First-principles data

Calculations on ordered ZnS₀.₂₅Se₀.₇₅ (P-43m, cubic) with PBEsol yield a V/N of 21.6 Å³/atom. Calculations on CdPb₃S₄ (Pm-3m, cubic) with BLYP yield a formation energy from the elements of -0.52 eV atom⁻¹. With LDA, we obtain for ordered In₁.₅Al₀.₅Se₃ (R3, rhombohedral) (biaxial ε∥ = +1.5%, (0001) plane) a density of states N(E) averaged over approximately EF ± 0.2 eV of 0.138 states/eV per atom. With PBEsol, we obtain for MgZn₂Al₂O₆ (R3m, rhombohedral) a bulk modulus B of 171 GPa. Calculations on Y₃Co₂Ga (P4/mmm, tetragonal) (biaxially strained by -2.25% in the (001) plane, cell otherwise fixed) with AM05 (remark: doubtful) yield a total magnetic moment per atom of 0.13 Bohr magnetons per atom. With r2SCAN, we obtain for Lu₅Co₄Cu (P4/mmm, tetragonal) a lowest zone-centre optic mode frequency (negative when imaginary) of 41.33 cm^-1. With PBEsol, we obtain for LiTlRuH₆ (P312, trigonal) a V/N of 10.3 Å³/atom. Calculations on Y2Si3Al3 (Pmmm) with HSE12s yield a V/N of 18.3 Å³/atom. With PBEsol, we obtain for Au2AgAl (P4/mmm) a c13 of 132.7 GPa, a c33 of 153.4 GPa, a c44 of 60.51 GPa, a polarization-averaged intraband plasma energy of 7.793 eV, an intraband plasma frequency ωp (E ∥ ab) of 8.061 eV and a c-axis unscreened plasma energy of 7.229 eV. With EAM (force field), we obtain for Ti₃MoAl₂ (P-3m1, trigonal) a polycrystalline shear modulus in the Voigt-Reuss-Hill approximation of 30.73 GPa, an isotropic Young's modulus in the Voigt–Reuss–Hill (VRH) scheme of 83.89 GPa, a c11 of 165.7 GPa, a c12 of 79.53 GPa, a c13 of 64.55 GPa and a c33 of 184.5 GPa. With HISS, we obtain for A15 V₃Si a V/N of 12.6 Å³/atom. In the lab, it shows a volume of 13.24 Å³/atom (diffraction). With r2SCAN, we obtain for HfSn₃S₈ (R-3m, rhombohedral) a ρ of 4.629 g cm⁻³, a mean nearest-neighbor separation of 2.570 Å, a unit-cell parameter a of 7.384 Å, a lattice parameter c of 18.03 Å and an average Hf-site bond length (6 nearest neighbors) of 2.570 Å. Calculations on H4SnNBr3 (R3) with PBEsol yield a Debye temperature ΘD from the average sound velocity of 153.8 K. Calculations on AuCu₅Sn₂ (I4/mmm, tetragonal) with MACE-MPA-0 (machine-learned potential) yield a V/N of 15.4 Å³/atom. Calculations on Ce₂Ru₂Zn (Immm, orthorhombic) with r²SCAN-L yield a formation energy from the elements of -0.39 eV atom⁻¹. With r2SCAN, we obtain for PdNiGe (P4/nmm, tetragonal) (biaxially strained by +1.5% in the (110) plane, cell otherwise fixed) a lowest zone-centre optic mode frequency (negative when imaginary) of 91.21 cm^-1. Calculations on TiNb₂Si₂ (P4/mbm, tetragonal) with PET-OMat-S (machine-learned potential) yield a polycrystalline shear modulus in the Voigt-Reuss-Hill approximation of 111.4 GPa, an isotropic Young's modulus in the Voigt–Reuss–Hill (VRH) scheme of 275.4 GPa, a c11 of 314.4 GPa, a c12 of 95.26 GPa, a c13 of 113.0 GPa and a c33 of 293.8 GPa. Calculations on Ni₄MgIn₅Sn₂ (P-42m, tetragonal) with PBEsol yield a bulk modulus B of 91 GPa. With HSE06, we obtain for AgRuAu2 (I-4m2) a bulk modulus B of 140 GPa. With PET-OMat-S (machine-learned potential), we obtain for ordered Sr₀.₅Ba₀.₅S₀.₅Se₀.₅ (R3m, rhombohedral) a lattice thermal conductivity at 300 K, averaged over x, y and z of 3.429 W m⁻¹ K⁻¹, a 300 K lattice thermal conductivity (LTC) transverse to the c axis of 3.323 W m⁻¹ K⁻¹, a c-axis κ_lat at 300 K of 3.641 W m⁻¹ K⁻¹ and a κl,avg (300 K, no isotope scattering) of 3.462 W m⁻¹ K⁻¹. With AM05, we obtain for In4AlAs3Sb2 (R3m) (-0.75% biaxial strain in the (0001) plane) a density of states N(E) averaged over approximately EF ± 0.2 eV of 0.038 states/eV per atom. Calculations on Ti₃SnN₂ (P6₃/mmc, hexagonal) with rev-vdW-DF2 yield a density of states N(E) averaged over approximately EF ± 0.4 eV of 0.568 states/eV per atom. With PBEsol, we obtain for Zn₂PBr (I-42d, tetragonal) a calculated minimum direct energy gap of 1.753 eV. Calculations on ordered TaSi₁.₅Ge₀.₅C₂ (I-4m2, tetragonal) (biaxial ε∥ = -3%, (110) plane) with r2SCAN yield a density of states N(E) averaged over approximately EF ± 0.2 eV of 0.540 states/eV per atom and an average in-plane stress (tensile positive) of -7.504 GPa. With rigid-ion Morse (force field), we obtain for GeZrSnO₆ (Cm, monoclinic) a Debye temperature ΘD from the average sound velocity of 493.1 K. Calculations on YCrO3 (R-3c) with PBEsol (remark: not the ground state) yield a lowest zone-centre optic mode frequency (negative when imaginary) of -101.1 cm^-1. With PBEsol, we obtain for Ba₂NF (R-3m, rhombohedral) (at 4 GPa) a lowest zone-centre optic mode frequency (negative when imaginary) of 46.52 cm^-1. Calculations on ordered Mg₀.₇₅Zn₀.₂₅O (Pmmm, orthorhombic) (biaxial ε∥ = +2.4%, (001) plane) with PBEsol (remark: without LO-TO splitting) yield a highest Γ-point phonon frequency of 552 cm^-1. With HISS, we obtain for Zn₆HfO₈ (Fm-3m, cubic) a lowest zone-centre optic mode frequency (negative when imaginary) of 37.28 cm^-1. Calculations on YGa₃N₄ (R3m, rhombohedral) with r2SCAN yield a formation energy from the elements of -0.75 eV atom⁻¹. With PBEsol, we obtain for Ni5CuAl4 (P4/mmm) (remark: without LO-TO splitting) a highest Γ-point phonon frequency of 369 cm^-1. Calculations on CaMoAsO₆ (P312, trigonal) with PBEsol yield a density of states N(E) averaged over approximately EF ± 0.2 eV of 0.389 states/eV per atom, a spin polarisation near the Fermi level of 1.98 % and a maximum atom-resolved spin moment of 0.107 μB.